Q: What does PBEsol give for BaSrTi$_2$O$_6$ (space group R3m) ((0001)-plane biaxial strain: +1%) (remark: without LO-TO splitting)?
A: The ω$_{max}$(Γ) is 780 cm⁻¹.

Measurements on KI (Fm-3m) find a highest zone-centre phonon of 101 cm⁻¹ (film, far-infrared transmission).
Task: estimate the MACE-MPA-0 (machine-learned potential) result for KI (space group P63/mmc) (at 3 GPa) (remark: without LO-TO splitting).
Answer: ω$_{max}$(Γ) 163 cm⁻¹

Task: estimate the PET-OMAD-S+D3(BJ) (machine-learned potential) result for Ga$_3$PAsSb (space group Imm2) (remark: without LO-TO splitting).
Answer: ω$_{max}$(Γ) 338 cm⁻¹

In experiments on unstrained HfO2 (P21/c), the highest zone-centre phonon is 773 cm⁻¹ (Raman scattering).
Q: What does PBEsol give for HfO$_2$ (space group P4$_2$/nmc) ((001)-plane biaxial strain: -3.6%) (remark: without LO-TO splitting)?
A: The ω$_{max}$(Γ) is 750 cm⁻¹.

Q: What does MACE-MPA-0 (machine-learned potential) give for PbHgZnS$_3$ (space group P3m1) (remark: without LO-TO splitting)?
A: The ω$_{max}$(Γ) is 292 cm⁻¹.

Task: estimate the PBEsol result for RuNiSi$_2$ (space group P4/mmm) (at p = 1.5 GPa) (remark: without LO-TO splitting).
Answer: ω$_{max}$(Γ) 455 cm⁻¹

Task: estimate the PBEsol result for CoTi (space group Pm-3m) (remark: without LO-TO splitting).
Answer: ω$_{max}$(Γ) 235 cm⁻¹

Q: What does Stillinger-Weber (force field) give for Hg$_2$SSe (space group P3m1) ((0001)-plane biaxial strain: -1%) (remark: without LO-TO splitting)?
A: The ω$_{max}$(Γ) is 342 cm⁻¹.

Task: estimate the LDA result for LaCd$_4$ (space group I4/mmm) (remark: without LO-TO splitting).
Answer: ω$_{max}$(Γ) 181 cm⁻¹

In experiments on CdIn2Te4 (I-42m), the highest zone-centre phonon is 169 cm⁻¹ (infrared reflectivity).
Task: estimate the PBE result for defect chalcopyrite CdIn2Te4 (space group I-4) (remark: without LO-TO splitting).
Answer: ω$_{max}$(Γ) 163 cm⁻¹

Q: What does PET-OMAD-S (machine-learned potential) give for MgZnSeTe (space group R3m) (remark: without LO-TO splitting)?
A: The ω$_{max}$(Γ) is 242 cm⁻¹.

Task: estimate the MACE-MPA-0 (machine-learned potential) result for InAuSb$_2$ (space group C2/m) (remark: without LO-TO splitting).
Answer: ω$_{max}$(Γ) 127 cm⁻¹

Q: What does vdW-DF-cx give for Ga$_2$AlSb$_3$ (space group Imm2) (remark: without LO-TO splitting)?
A: The ω$_{max}$(Γ) is 314 cm⁻¹.

Task: estimate the SevenNet-0 (machine-learned potential) result for TiSi$_3$Ge$_4$ (space group P-43m) (remark: without LO-TO splitting).
Answer: ω$_{max}$(Γ) 328 cm⁻¹

Task: estimate the PBEsol result for KSe3Cl (space group R3m) (remark: without LO-TO splitting).
Answer: ω$_{max}$(Γ) 294 cm⁻¹

Task: estimate the PBE result for BaSb2O6 (space group P-31m) (-1.2% biaxial strain in the (0001) plane) (remark: without LO-TO splitting).
Answer: ω$_{max}$(Γ) 626 cm⁻¹

As measured, unstrained CuCl (F-43m) has a highest zone-centre phonon of 173 cm⁻¹ (single crystal, 80 K, Raman).
Task: estimate the LDA result for wurtzite CuCl (space group P63mc) (+1.5% biaxial strain in the (0001) plane) (remark: without LO-TO splitting).
Answer: ω$_{max}$(Γ) 282 cm⁻¹

Q: What does PET-OMat-S (machine-learned potential) give for the indium gallium aluminum antimonide InGaAl₄Sb₆ (space group P3m1, #156) (remark: without LO-TO splitting)?
A: The ω$_{max}$(Γ) is 314 cm⁻¹.

Q: What does PBE give for YAl2 (space group Fd-3m) (+1% biaxial strain in the (001) plane, other dimensions held) (remark: without LO-TO splitting)?
A: The ω$_{max}$(Γ) is 369 cm⁻¹.

Experiment gives MoSSe (Janus 2H-type monolayer, P3m1) a highest zone-centre phonon of 444 cm⁻¹ (monolayer, 10 K, Raman).
Q: What does vdW-DF2 give for 3R-MoSSe (space group R3m) (+2% uniaxial strain along [11-20]) (remark: without LO-TO splitting)?
A: The ω$_{max}$(Γ) is 387 cm⁻¹.

Q: What does PBE+D3(BJ) give for O1-NiO$_2$ ((0001)-plane biaxial strain: +1.5%) (remark: without LO-TO splitting)?
A: The ω$_{max}$(Γ) is 613 cm⁻¹.

Q: What does PBEsol give for Sr$_2$BiTaO$_6$ (space group Pmm2) (with the lattice vectors of Ba$_2$BiTaO$_6$) (remark: without LO-TO splitting)?
A: The ω$_{max}$(Γ) is 777 cm⁻¹.

Q: What does PBEsol give for Ag$_2$PbAsI (space group P3m1) (remark: without LO-TO splitting)?
A: The ω$_{max}$(Γ) is 193 cm⁻¹.

Experiment gives Cs3NbO8 (I-42m) a highest zone-centre phonon of 835 cm⁻¹ (powder, room-temperature Raman).
Q: What does MACE-MPA-0 (machine-learned potential) give for Cs$_3$NbO$_8$ (space group I-42m) (remark: without LO-TO splitting)?
A: The ω$_{max}$(Γ) is 818 cm⁻¹.

Task: estimate the PBEsol result for HgZn$_2$SeTe$_2$ (space group P3m1) (remark: without LO-TO splitting).
Answer: ω$_{max}$(Γ) 192 cm⁻¹

Q: What does MACE-MPA-0 (machine-learned potential) give for Ca$_2$ZrTiO$_6$ (space group Fm-3m) (remark: without LO-TO splitting)?
A: The ω$_{max}$(Γ) is 860 cm⁻¹.

Task: estimate the PET-MAD-S 1.6+D3(BJ) (machine-learned potential) result for CuAu-ordered AlGaN$_2$ (remark: without LO-TO splitting).
Answer: ω$_{max}$(Γ) 704 cm⁻¹

Task: estimate the SevenNet-l3i5 (machine-learned potential) result for Zr$_4$TiO$_{10}$ (space group Immm) (remark: without LO-TO splitting).
Answer: ω$_{max}$(Γ) 644 cm⁻¹

Q: What does MACE-MPA-0 (machine-learned potential) give for Sn$_3$N$_2$P$_2$ (space group Pm) (remark: without LO-TO splitting)?
A: The ω$_{max}$(Γ) is 666 cm⁻¹.

Q: What does PBE+D3(BJ) give for RbKCl$_2$ (space group P4/mmm) (+1.5% axial strain in the [100] direction) (remark: without LO-TO splitting)?
A: The ω$_{max}$(Γ) is 149 cm⁻¹.

Task: estimate the PET-OMAD-S (machine-learned potential) result for rock-salt TaC (space group Fm-3m) (remark: without LO-TO splitting).
Answer: ω$_{max}$(Γ) 563 cm⁻¹

Task: estimate the PBEsol result for LaIn$_3$ (space group Pm-3m) (remark: without LO-TO splitting).
Answer: ω$_{max}$(Γ) 145 cm⁻¹